Simulation summary

Compound	Space group	Case	measured	Functional	Remark	Magnetic moment [μB/atom]
α-Sr2VO4	I4/mmm	+1.6% biaxial strain in the (100) plane	-	AM05	-	0.12
monoclinic Li$_2$CdTi$_6$C$_3$	Cm	-	-	hybrid DFT (HSE06)	-	0.11
trigonal BaCoSiO$_6$	P312	-	-	PBEsol+SOC	not the ground state	0.31
hcp cobalt	-	uniaxially strained by -2% along [1$\bar{1}$00]	unstrained Co (P63/mmc): saturation moment per atom = 1.72 μB (from saturation magnetisation)	DFT (r2SCAN)	-	1.74
hexagonal MgCoMn$_3$O$_8$	P6$_3$mc	-	-	hybrid DFT (HSE06)	not the ground state	0.92
hexagonal MnCoGe	-	(10$\bar{1}$0) in-plane biaxial strain of +2.4%	unstrained MnCoGe (P63/mmc): net moment = 0.927 μB/atom	PBEsol+SOC	-	1.14
orthorhombic Zr$_2$Co$_2$Ag	Immm	(001) in-plane biaxial strain of +1.5%	-	hybrid DFT (HSE06)	doubtful: it relaxed to a cell whose proportions differ from the given one's by over 8%	0.29
ErNbSi	P4/nmm	-	-	hybrid DFT (HSE06)	doubtful: the run may have ended in a false, metastable or unconverged electronic or spin state	0.77
trigonal CaMn$_2$As$_2$	P$\bar{3}$m1	(0001) in-plane biaxial strain of +2%	-	DFT (PBEsol)	not the ground state	0.94
cubic Ca$_4$Fe	Pm$\bar{3}$m	-	-	DFT (PBEsol)	-	0.37
ScPtCo4	F-43m	-	-	r²SCAN+rVV10	-	1.15
orthorhombic AlCoRhNi	Pmmm	-	-	DFT (r2SCAN)	-	0.67
cubic NbCo$_2$Zn	Fm$\bar{3}$m	-	-	TM	-	0.25
monoclinic ZrVSi$_2$O$_7$	C2	-	-	DFT (r2SCAN)	-	0.27
rhombohedral OsGaCl$_6$	R$\bar{3}$m	-	-	AM05	not the ground state	0.00
tetragonal PdNi$_2$Al	P4/mmm	uniaxially strained by -0.5% along [001]	-	DFT (LDA)	-	0.11
rhombohedral AlV$_3$O$_6$	R3	-	-	DFT (PBEsol)	not the ground state	0.60
monoclinic K$_2$CoF$_2$Br$_2$	C2/m	(001) in-plane biaxial strain of +1%	-	DFT (r2SCAN)	-	0.43
tetragonal Ni$_3$Zn	P4/mmm	-	-	SCAN	-	0.41
rutile vanadium dioxide	-	P = 5 GPa	-	DFT (PBEsol)	-	0.33
trigonal VHfS$_3$Se	P3m1	-	-	rVV10+SOC	-	0.17
Mn3ZnC	Pm-3m	-1.2% biaxial strain in the (110) plane	unstrained Mn3ZnC (perovskite, Pm-3m): saturation moment per atom = 0.6 μB	DFT (PBEsol)	-	1.07
Co4Al3Ge	Pmmm	-	-	DFT (LDA)	-	0.00
orthorhombic TiFePt$_2$	Fmmm	-	-	r²SCAN+rVV10	-	0.67
cubic LuCo$_4$Ga	F$\bar{4}$3m	-	-	DFT (r2SCAN)	-	1.07
orthorhombic Cu$_2$CoSiSe$_4$	Fmm2	-	-	WC	-	0.00
monoclinic ordered MnCd$_{0.5}$Hg$_{0.5}$S$_{1.5}$Se$_{0.5}$	Pm	-	-	SCAN0	not the ground state	1.25
OsHCl6	C2/m	at 2 GPa	-	B1WC	-	0.00
tetragonal MnCo$_5$Pt$_2$	I4/mmm	-	-	MGGAC	-	1.73
rhombohedral Li$_2$ReCl$_6$	R$\bar{3}$	-	-	HSE06+D3(BJ)	-	0.33
monoclinic FeGe$_3$Se$_2$Te$_2$	Cm	-	-	hybrid DFT (HSE06)	not the ground state; doubtful: it relaxed to a cell whose proportions differ from the given one's by over 8%	0.50
Sc2Fe2Al	Immm	-	-	DFT (PBEsol)	-	0.20